First-principles data

Task: estimate the PET-OMat-S+D3(BJ) (machine-learned potential) result for ReSSe [P-1, No. 2] (+1% isotropic strain within the (001) plane).
Answer: average volume per atom 19.3 Å3/atom

Q: What does DFT-PBE give for W2MoS6O3 [Cmmm, No. 65]?
A: The average volume per atom is 23.0 Å3/atom.

Q: What does MACE-MPA-0 (machine-learned potential) give for InGa2AlO6 [Cm, No. 8]?
A: The average volume per atom is 11.4 Å3/atom.

Q: What does PET-OMat-S (machine-learned potential) give for TaNbO5 [Pm] (at 12 GPa)?
A: The average volume per atom is 12.5 Å3/atom.

Task: estimate the SevenNet-l3i5 (machine-learned potential) result for TiSiN2O [Cc, No. 9].
Answer: average volume per atom 14.4 Å3/atom

Q: What does CHGNet 0.3.0+D3(BJ) (machine-learned potential) give for LiScS2 [P3m1, No. 156] (+1% isotropic strain within the (0001) plane)?
A: The average volume per atom is 20.4 Å3/atom.

Task: estimate the PET-MAD-S 1.6 (machine-learned potential) result for Ta3Nb2C5 [R-3m, No. 166] (+1% isotropic strain within the (0001) plane).
Answer: average volume per atom 11.3 Å3/atom

Q: What does PET-OMat-S (machine-learned potential) give for TaNbWC3 [P3m1, No. 156] (-1% isotropic strain within the (0001) plane)?
A: The average volume per atom is 10.9 Å3/atom.

Task: estimate the DFT-PBE result for ScY2AlN4 [P-42m, No. 111].
Answer: average volume per atom 15.3 Å3/atom

Q: What does SevenNet-0 (machine-learned potential) give for RuFeAl2 [P4/mmm, No. 123] (at 2 GPa)?
A: The average volume per atom is 12.7 Å3/atom.

Q: What does MACE-MPA-0 (machine-learned potential) give for Pd4GeTi [P-6m2, No. 187] (at 6 GPa)?
A: The average volume per atom is 14.9 Å3/atom.

Q: What does MEAM (force field) give for B2 CoFe (uniaxial strain ε = -3% along [110])?
A: The average volume per atom is 11.6 Å3/atom.
Experiment gives unstrained CoFe (Pm-3m) a volume of 11.66 Å³/atom (diffraction).

Task: estimate the DFT-PBE result for Heusler Cu2NiSn.
Answer: average volume per atom 14.1 Å3/atom
In experiments on it, the volume is 13.26 Å³/atom (diffraction).

Task: estimate the DFT-r2SCAN result for Cd3ZnSe4 [Pm, No. 6].
Answer: average volume per atom 27.1 Å3/atom

Q: What does DFT-PBEsol give for alpha-cristobalite SiO2 [P41212]?
A: The average volume per atom is 14.9 Å3/atom.
Experimentally, SiO2 (P41212) has a volume of 14.36 Å³/atom (301 K, diffraction).

Task: estimate the PBEsol+D3(BJ) result for MgSiN2 [P-6m2].
Answer: average volume per atom 12.5 Å3/atom